At the hybrid DFT (HSE06) level, LiInO2 [P3m1] (on the lattice of LiTlO2) shows a calculated direct gap E_g,dir of 3.582 eV.
At the hybrid DFT (HSE06) level, 2H-MoTe2 (-1% uniaxial strain along [11-20]) shows a calculated direct gap E_g,dir of 1.451 eV. In the lab, unstrained MoTe2 (P63/mmc) shows a smallest direct gap of 1.03 eV (room-temperature photoluminescence).
At the RS-DDH level, low-pressure Mg3BN3 (+0.5% biaxial strain in the (11-20) plane) shows a calculated direct gap E_g,dir of 3.242 eV.
According to PBE0-1/3, Ga7NP6 [R3m] has a calculated direct gap E_g,dir of 1.511 eV.
At the SCAN+rVV10 level, SnLa2BaO6 [R3] (on the lattice of SrLa2SnO6) shows a calculated direct gap E_g,dir of 4.419 eV.
At the M06-2X level, Zn3SSe2 [P3m1] shows a calculated direct gap E_g,dir of 5.363 eV.
At the hybrid DFT (HSE06) level, chalcopyrite ZnSiP2 [I-42d] (-3% uniaxial strain along [110]) shows a calculated direct gap E_g,dir of 1.993 eV, an energy relative to the unstrained structure of 8.372 meV/atom and an axial stress under uniaxial loading (tensile positive) of -4.680 GPa. In the lab, unstrained ZnSiP2 (I-42d) shows a smallest direct gap of 2.96 eV (298 K).
At the hybrid DFT (HSE06) level, ZrCaP2O8 [C2/m] shows a calculated direct gap E_g,dir of 5.570 eV.
According to M06-SX, Sc4Ba3O9 [R-3] has a calculated direct gap E_g,dir of 5.727 eV.
At the LMBJ level, Sr2NaNSe [P4/mmm] shows a calculated direct gap E_g,dir of 1.152 eV.
At the GW (G0W0@HSE06) level, gamma-Ge3N4 [Fd-3m] (-2% uniaxial strain along [001]) shows a calculated direct gap E_g,dir of 3.467 eV.
According to DFT (r2SCAN), HfLa2SrO6 [R3] has a calculated direct gap E_g,dir of 5.000 eV.